Simulation summary

## orthorhombic Mo2AsP in Pmn21
MACE-MPA-0 (machine-learned potential) results
ΔHf: -0.44 eV/atom

## SiS2 in P3221
WC results
remark: doubtful: it includes the strain energy of another functional's geometry
ΔHf: -0.56 eV/atom
expt.: SiS2 (Ibam): formation enthalpy = -250 kJ/mol (298 K, thermochemical tables)

## orthorhombic VOClBr in Imm2, atomically thin sheet, 1 layer thick
PBE+D3(BJ) results
ΔHf: -1.53 eV/atom

## AgHF2 in R-3m
DFT (PBEsol) results
ΔHf: -1.27 eV/atom

## monoclinic InGa4Al3Sb6As2 in Pm
DFT (PBEsol) results
ΔHf: -0.15 eV/atom

## monoclinic HfSn2SSe5 in Cm, atomically thin sheet, 1 layer thick
rev-vdW-DF2 results
remark: doubtful: it includes the strain energy of another functional's geometry
ΔHf: -0.54 eV/atom

## orthorhombic zirconium titanium silicide ZrTiSi2 in Pmn21
DFT (PBE) results
remark: doubtful: it includes the strain energy of another functional's geometry
ΔHf: -0.85 eV/atom

## triclinic yttrium indium gallium nitride YIn2Ga9N12 in P1
PET-OMat-S (machine-learned potential) results
ΔHf: -0.45 eV/atom